r²SCAN predicts that hexagonal LaCo₃Ni₂ [P6/mmm] (remark: the magnetic order is undecided) has a largest atomic moment of 1.80 μB, a magnetisation of 0.69 T, a size of the spin polarisation at Fermi level of 65 % and a lead of parallel spins over the best other order of 1 meV per magnetic atom.
r²SCAN gives triclinic LiMnF₃ [P1̄] a largest atomic moment of 4.24 μB, a magnetisation of 0.51 T and a lead of parallel spins over the best other order of -19 meV per magnetic atom.
r²SCAN gives monoclinic Na₂Cu₂RuO₆ [C2/m] a largest atomic moment of 1.43 μB, a magnetisation of 0.00 T and a size of the spin polarisation at Fermi level of 0.0 %.
r²SCAN gives Ag2MgF6 [P21/c] a largest atomic moment of 0.56 μB, a magnetisation of 0.00 T and a lead of parallel spins over the best other order of -18.1 meV per magnetic atom.
r2SCAN+U gives rhombohedral FeMoO₃ [R3c] (remark: the magnetic order is undecided) a largest atomic moment of 3.86 μB, a magnetisation of 0.00 T and a lead of parallel spins over the best other order of -203 meV per magnetic atom.
GGA-PBE predicts that tetragonal BaMnGe [P4/nmm] has a largest atomic moment of 3.33 μB, a magnetisation of 0.00 T, a size of the spin polarisation at Fermi level of 0.0 % and a lead of parallel spins over the best other order of -138 meV per magnetic atom. Measurements on it find an ordered moment of 3.7 μB (for Mn, by neutron diffraction).
HSE predicts that tetragonal MnPd₂F₆ [P4₂/mnm] has a largest atomic moment of 4.24 μB, a magnetisation of 0.09 T and a lead of parallel spins over the best other order of -53 meV per magnetic atom.
r²SCAN predicts that hexagonal ZrMnAl [P6₃/mmc] has a largest atomic moment of 3.61 μB, a magnetisation of 0.00 T, a size of the spin polarisation at Fermi level of 0.0 % and a lead of parallel spins over the best other order of -86.4 meV per magnetic atom.
r²SCAN gives Ca4Fe2Al2O11 [I4/m] a largest atomic moment of 2.89 μB, a magnetisation of 0.00 T and a lead of parallel spins over the best other order of -43 meV per magnetic atom.
r2SCAN+rVV10 predicts that tetragonal FeGa₂S₄ [I4̄] has a largest atomic moment of 3.29 μB, a magnetisation of 0.00 T and a lead of parallel spins over the best other order of -3 meV per magnetic atom.
r²SCAN predicts that tetragonal VMnFe₃Al₃ [P4/nmm] (remark: the magnetic order is undecided) has a largest atomic moment of 2.76 μB, a magnetisation of 0.32 T, a size of the spin polarisation at Fermi level of 35 % and a lead of parallel spins over the best other order of 1 meV per magnetic atom.
GGA-PBEsol predicts that tetragonal NiMn₂F₆ [P4̄2₁m] has a largest atomic moment of 4.10 μB, a magnetisation of 0.00 T and a lead of parallel spins over the best other order of -65 meV per magnetic atom.
r²SCAN gives rhombohedral NaSr₃IrO₆ [R3̄c] (remark: the magnetic order is undecided) a largest atomic moment of 0.83 μB, a magnetisation of 0.15 T and a size of the spin polarisation at Fermi level of 100 %.
r²SCAN predicts that Sr2NbMoO6 [P4/mbm] has a largest atomic moment of 1.03 μB, a magnetisation of 0.00 T, a size of the spin polarisation at Fermi level of 0.0 % and a lead of parallel spins over the best other order of -265 meV per magnetic atom.
r²SCAN gives monoclinic BiFeO₃ [P2/c] a largest atomic moment of 3.51 μB, a magnetisation of 0.00 T and a lead of parallel spins over the best other order of -343 meV per magnetic atom. In experiments on BiFeO3 (rhombohedral R3c), the saturation magnetisation is 0.0149 T (film, 298 K, weak ferromagnetism, maximum field 30 kOe, substrate contribution subtracted, magnetic hysteresis loop). In experiments on BiFeO3 (R3c), the ordered moment is 3.9 μB (for Fe, give or take 0.2, including the spin that spreads onto neighbouring oxygen, at 5 K, by inelastic neutron scattering, on a single crystal).
r²SCAN gives tetragonal Mg₅Ni₃Mn₂O₉ [P4/mmm] a largest atomic moment of 3.95 μB, a magnetisation of 0.00 T, a size of the spin polarisation at Fermi level of 0.0 % and a lead of parallel spins over the best other order of -39 meV per magnetic atom.
r2SCAN+rVV10 gives BiCu2O4 [I41/a] a largest atomic moment of 0.55 μB and a magnetisation of 0.00 T.
r²SCAN gives orthorhombic MnVO₃ [Pna2₁] (remark: the magnetic order is undecided) a largest atomic moment of 3.83 μB, a magnetisation of 1.29 T, a size of the spin polarisation at Fermi level of 100 % and a lead of parallel spins over the best other order of 0.0 meV per magnetic atom.
r²SCAN gives NpGa6 [P4/nbm] a largest atomic moment of 3.80 μB, a magnetisation of 0.00 T, a size of the spin polarisation at Fermi level of 0.0 % and a lead of parallel spins over the best other order of -13 meV per magnetic atom.
GGA-PBE gives rhombohedral Cs₃Cr₂Br₉ [R3m] a largest atomic moment of 2.74 μB, a magnetisation of 0.00 T and a lead of parallel spins over the best other order of -2 meV per magnetic atom.
r²SCAN gives tetragonal RbMn₂CuAs₂ [I4/mmm] a largest atomic moment of 4.08 μB, a magnetisation of 0.00 T and a lead of parallel spins over the best other order of -367 meV per magnetic atom.
r²SCAN predicts that GdRhBi [P-62m] has a largest atomic moment of 7.08 μB, a magnetisation of 1.24 T, a size of the spin polarisation at Fermi level of 8 % and a lead of parallel spins over the best other order of 1 meV per magnetic atom.
r²SCAN predicts that τ-MnAl [P4/mmm] has a largest atomic moment of 3.16 μB, a magnetisation of 0.00 T, a size of the spin polarisation at Fermi level of 0.0 % and a lead of parallel spins over the best other order of -47 meV per magnetic atom. In the lab, MnAl (L1_0, P4/mmm) shows a saturation magnetisation of 0.704 T (298 K). In the lab, MnAl (τ, P4/mmm) shows an ordered moment of 1.94 μB (for Mn).
PBE+U gives triclinic La₄CuMn₃O₁₂ [P1̄] a largest atomic moment of 3.51 μB, a magnetisation of 0.47 T, a size of the spin polarisation at Fermi level of 100 % and a lead of parallel spins over the best other order of 34 meV per magnetic atom.